Compound & Space group & Theory & Result & experiment \\
\hline
(120)-oriented MgGa$_2$SiAs$_4$ surface & P222$_1$, no. 17 & r2SCAN+rVV10 & E$_{surf}$ 0.8 J/m² & - \\
B1 tantalum monocarbide & - & r2SCAN, from the Fermi surface & average plasma frequency 8.48 eV & plasma energy = 7.9 eV (fit to optical phase data) \\
Hg3TaW2S6 & P-62m & Meep, on r2SCAN+rVV10 & photomask dense-line image contrast 96.7 %; mask-induced best-focus difference between two pitches 5.8 nm & - \\
ordered MgSe$_{0.5}$S$_{0.5}$ & P4/mmm, no. 123 & r2SCAN+rVV10 & compression modulus 74 GPa & - \\
(11$\bar{2}$3)-oriented WReSi$_2$ surface & P$\bar{6}$m2, no. 187 & r2SCAN & E$_{surf}$ 2.6 J/m² & - \\
Sr2Re2O9 & P4/nmm & PBEsol & G-modulus 18 GPa; elastic modulus 47 GPa & - \\
Be$_2$BO$_2$(BO$_3$) & Ima2, no. 46 & r2SCAN & LTC in the direction of easiest heat flow at room temperature from the phonon Boltzmann equation at the r2SCAN level 28.47 W/mK & - \\
CsHo$_2$Te$_3$ & R3m, no. 160 & r2SCAN & density ρ 6.63 g/cm^3; energy above the convex hull of competing phases 19 meV per atom; DOS at the Fermi level 0.27 per eV per atom & - \\